Computed values

Task: estimate the PBE+U result for Sr3Ru2MnO9 (space group P63mc).
Answer: V/N 13.0 Å³/atom

Task: estimate the PBEsol result for MgZnO2 (space group P3m1).
Answer: V/N 11.9 Å³/atom

Q: What does SevenNet-0 (machine-learned potential) give for honeycomb sodium iridate (-1.2% uniaxial strain along [010])?
A: The V/N is 11.7 Å³/atom.

Task: estimate the LDA result for Mg6SnSb (space group Amm2).
Answer: V/N 23.0 Å³/atom

Task: estimate the PBEsol result for rock-salt TiN (space group Fm-3m).
Answer: V/N 9.3 Å³/atom
Experimentally, it has a volume of 9.49 Å³/atom (diffraction).

Q: What does PET-MAD-S 1.6 (machine-learned potential) give for SrMgS2 (space group R-3m)?
A: The V/N is 22.3 Å³/atom.

Q: What does PBEsol give for Mn2Zn2N (space group Cmmm) (remark: not the ground state)?
A: The V/N is 11.2 Å³/atom.

Q: What does RPBE give for ordered Mg0.5Cd0.5S (space group R3m) (+1% biaxial strain in the (0001) plane)?
A: The V/N is 26.0 Å³/atom.

Q: What does GFN1-xTB (tight binding) give for ordered Sn0.5Si1.5GeC (space group Cm) (+1% biaxial strain in the (001) plane)?
A: The V/N is 17.1 Å³/atom.

Task: estimate the LDA result for Ti (space group Im-3m).
Answer: V/N 15.8 Å³/atom
In the lab, it shows a volume of 17.68 Å³/atom (298 K, diffraction).

Q: What does SevenNet-0 (machine-learned potential) give for CdMn3Te4 (space group R3m) (+0.8% biaxial strain in the (0001) plane)?
A: The V/N is 33.5 Å³/atom.

Task: estimate the PET-OMat-S (machine-learned potential) result for VFeO3 (space group R3).
Answer: V/N 10.6 Å³/atom

Q: What does PET-OMAD-S (machine-learned potential) give for Hf3Zr3SiN7 (space group I4mm)?
A: The V/N is 11.2 Å³/atom.

Q: What does MACE-MPA-0 (machine-learned potential) give for ordered Sc0.75In0.25N (space group Pm-3m) (at 15 GPa)?
A: The V/N is 11.1 Å³/atom.

Task: estimate the PBE result for dicobalt silicate (Co2SiO4) (space group Fd-3m) (+3% biaxial strain in the (001) plane).
Answer: V/N 10.0 Å³/atom
In the lab, unstrained Co2SiO4 (Pnma) shows a volume of 10.54 Å³/atom (diffraction).

Task: estimate the PBE result for perovskite lanthanum indium oxide (-1.5% uniaxial strain along [010]).
Answer: V/N 14.4 Å³/atom
As measured, unstrained LaInO3 (Pnma) has a volume of 13.97 Å³/atom (295 K, diffraction).